Calculated properties

DFT-LDA predicts that the fcc nickel (001) surface (8.7 Å thick layer) has a workfunction of 5.31 eV. Experimentally, it has a work function of 5.22 eV ((001) face).
DFT (PBE) gives a neutral Na vacancy (V_Na) (site 2 of 2) in NaAgCl2 in P2/m, no. 10 (24-atom simulation cell) an avg. 1NN radial relaxation around the defect (+ outward, − inward) of 0.058 angstrom and a maximum host-atom displacement Δr_max of 0.228 angstrom.
DFT (PBE) predicts that AuAg in R-3m, no. 166 has a mean atomic volume of 18.0 Å3/atom.
PET-OMat-S (machine-learned potential) predicts that a neutral Nb vacancy in Ta3NbC4 in Pm-3m (32-atom cell, from the pure elements) has a formation enthalpy of 3.52 eV.
DFT (PBEsol) predicts that ordered In0.4Ga0.6P0.2As0.8 in I-4m2, no. 119 has a second-order elastic constant C33 of 99.98 GPa, a second-order elastic constant C44 of 46.19 GPa, a Voigt-Reuss-Hill Poisson ratio ν_VRH of 0.266, a Vickers hardness (empirical model) of 5.479 GPa, a longitudinal sound velocity vl (polycrystalline) of 4.651 km s⁻¹ and a vt (polycrystal) of 2.626 km s⁻¹.
DFT-LDA predicts that a sheet of ordered Zr0.5Ti0.5Te1.5Se0.5 has a workfunction of 5.16 eV.
DFT (PBE) predicts that the MgCoF4 (010) surface in Cmmm, no. 65 (6.6 Å thick layer) has a magnetization M of 0.50 μB per atom.
DFT (PBE) gives the hcp cobalt metal (10-10) surface in P6_3/mmc, no. 194 (8.6 Å thick layer) a workfunction of 4.73 eV. Measurements on Co (P63/mmc) find a work function of 5 eV (UPS).
DFT (PBEsol) predicts that Ni4As3Bi in Imm2, no. 44 has a mean density of states in a window of roughly ±0.2 eV centred on EF of 0.426 states/eV per atom.
DFT (PBEsol) predicts that a (11-20)-oriented surface of TiAl (titanium monoaluminide) in P-6m2, no. 187 (5.7 Å thick layer) has a mean density of states in a window of roughly ±0.2 eV centred on EF of 0.687 states/eV per atom.
DFT (PBE) predicts that the (11-20) surface of In3Al2P5 in R3m (4.0 Å film) has an electron affinity of 3.53 eV.
DFT (PBE) predicts that a neutral Ga vacancy (V_Ga) (site 1 of 2) in InGa2Al3N6 in P3m1, no. 156 (48-atom supercell, elemental reference states) has a formation enthalpy of 6.73 eV.
RPBE predicts that a neutral N interstitial in Cu in Fm-3m (27-atom cell) has a mean density of states in a window of roughly ±0.4 eV centred on EF of 0.306 states/eV per atom.
PET-OMAD-S+D3(BJ) (machine-learned potential) predicts that the tetragonal lithium metaborate (110) surface (4.5 Å thick layer) has a surface energy γ of 1.23 J m⁻².
DFT (PBE) gives a neutral Mo vacancy (V_Mo) in TaMoN2 in Pmm2, no. 25 (32-atom supercell, elemental reference states) a formation enthalpy of -0.47 eV.
DFT (PBEsol) gives the Ce2Cu3Zn (010) surface in Cm, no. 8 (8.8 Å thick layer) a mean density of states in a window of roughly ±0.2 eV centred on EF of 2.091 states/eV per atom.